Simulation summary

## cubic Y₂WMoN₆ (Fm-3m)
r2SCAN meta-GGA results
calculated band gap: 0.0 eV

## MnNbO4 (I41md)
r2SCAN+U results
calculated band gap: 0.8 eV

## PtGa2SiS6 (P-1)
HSE06+D3 results
calculated band gap: 1.4 eV

## orthorhombic MnGeS₃ (C222)
r2SCAN+rVV10 results
calculated band gap: 1.5 eV

## Ag3VO4 (Pna21)
HSEsol results
calculated band gap: 1.9 eV

## rhombohedral WMo₂N₆ (R32)
HSE06 hybrid DFT results
calculated band gap: 1.3 eV

## tetragonal AuInMoS₄ (P-4m2)
r2SCAN+rVV10 results
calculated band gap: 0.0 eV

## rhombohedral TeO₃ (R-3c)
SCAN results
calculated band gap: 1.9 eV
experimental value: band gap 3.25 eV (VF3-type rhombohedral (phase I, beta-TeO3), powder)

## MnCo4Al3 (Im-3m)
r2SCAN meta-GGA results
calculated band gap: 0.0 eV

## BaCdSb2 (P42/mmc)
r2SCAN meta-GGA results
calculated band gap: 0.0 eV

## trigonal CaRu₂O₆ (P-31m)
HSE06 hybrid DFT results
calculated band gap: 2.4 eV

## triclinic Y₂ZrGeSe₆ (P-1)
HSE06+D3 results
calculated band gap: 0.8 eV